Computed values

HfTiSe2Te2 (P2/m) by rVV10+SOC => electronic density of states near the Fermi level (within about 0.2 eV) 0.317 states/eV per atom
Si5C (P3m1), +1.6% biaxial strain in the (0001) plane by HSE => electronic density of states near the Fermi level (within about 0.2 eV) 0.015 states/eV per atom, energy difference ΔE with respect to the unstrained lattice 6.218 meV/atom, mean biaxial stress (tension positive) 3.639 GPa
TiSnS2Se2 (Pm), at 4 GPa by r²SCAN+D3(BJ) => electronic density of states near the Fermi level (within about 0.2 eV) 0.198 states/eV per atom
TaMoAs2 (Imm2) by GGA-PBEsol => electronic density of states near the Fermi level (within about 0.2 eV) 0.363 states/eV per atom, mean Fermi velocity ⟨v_F⟩ 4.707 10⁵ m/s, Hill shear modulus 103.6 GPa, Young's modulus (Voigt–Reuss–Hill average) 264.3 GPa, orientationally averaged unscreened plasma frequency 3.719 eV, directionally averaged resistivity–mean free path product 18.11 10⁻¹⁶ Ω m²
Co2Al2Ge (P-3m1) by DFT-LDA => electronic density of states near the Fermi level (within about 0.2 eV) 0.601 states/eV per atom
TaNi2Cu (I4/mmm), on the lattice of HfNi2Cu by DFT-LDA => electronic density of states near the Fermi level (within about 0.2 eV) 0.871 states/eV per atom, mean Fermi velocity ⟨v_F⟩ 1.766 10⁵ m/s, maximum local spin moment 0.000 μB
SrMgCu2Ga2 (P-3m1) by optB88-vdW => electronic density of states near the Fermi level (within about 0.2 eV) 0.405 states/eV per atom
La4Al2O (I4/mmm) by DFT-LDA => electronic density of states near the Fermi level (within about 0.2 eV) 0.887 states/eV per atom
Hf4C3N (Cmmm) by DFT-LDA => electronic density of states near the Fermi level (within about 0.2 eV) 0.169 states/eV per atom
ZrN (zirconium nitride) (R3m) by GGA-PBEsol => electronic density of states near the Fermi level (within about 0.2 eV) 0.135 states/eV per atom, orientationally averaged unscreened plasma frequency 2.248 eV, free-carrier plasma energy in the ab plane 2.396 eV, c-axis unscreened plasma energy 1.920 eV, directionally averaged resistivity–mean free path product 40.09 10⁻¹⁶ Ω m², basal-plane ρλ 35.56 10⁻¹⁶ Ω m² [experiment: ZrN (Fm-3m): plasma energy = 8.08 eV (film, Drude-Lorentz fit to a published dielectric function), plasma energy = 7.66 eV (film, 295 K, Drude-Lorentz fit to published optical spectra)]
Co2NiCdN (P4/mmm), on the lattice of Co2NiZnN by r²SCAN => electronic density of states near the Fermi level (within about 0.2 eV) 0.478 states/eV per atom, spin polarisation of the electronic states near the Fermi level -60.52 %, maximum local spin moment 1.324 μB
AlB2-type TaB2 (P6/mmm), -2% uniaxial strain along [11-20] by HSE => electronic density of states near the Fermi level (within about 0.2 eV) 0.279 states/eV per atom, mean Fermi velocity ⟨v_F⟩ 10.41 10⁵ m/s, energy difference ΔE with respect to the unstrained lattice 6.671 meV/atom, σ_uniaxial (tensile > 0) -12.22 GPa
TiRhCu (C2/c) by r²SCAN+D3(BJ)-ATM => electronic density of states near the Fermi level (within about 0.2 eV) 0.442 states/eV per atom
MgTi2Zn (P4mm) by HSE => electronic density of states near the Fermi level (within about 0.2 eV) 0.515 states/eV per atom, mean Fermi velocity ⟨v_F⟩ 4.214 10⁵ m/s
ZrTiSb2O (C2/m) by r²SCAN => electronic density of states near the Fermi level (within about 0.2 eV) 0.390 states/eV per atom
MnAl (manganese aluminum) (P4/mmm), at 15 GPa by GGA-PBEsol (remark: doubtful: the cells may differ in a second way, such as a distortion that only some of them made, so their differences needn't come from the stated change) => electronic density of states near the Fermi level (within about 0.2 eV) 1.030 states/eV per atom, mean Fermi velocity ⟨v_F⟩ 2.795 10⁵ m/s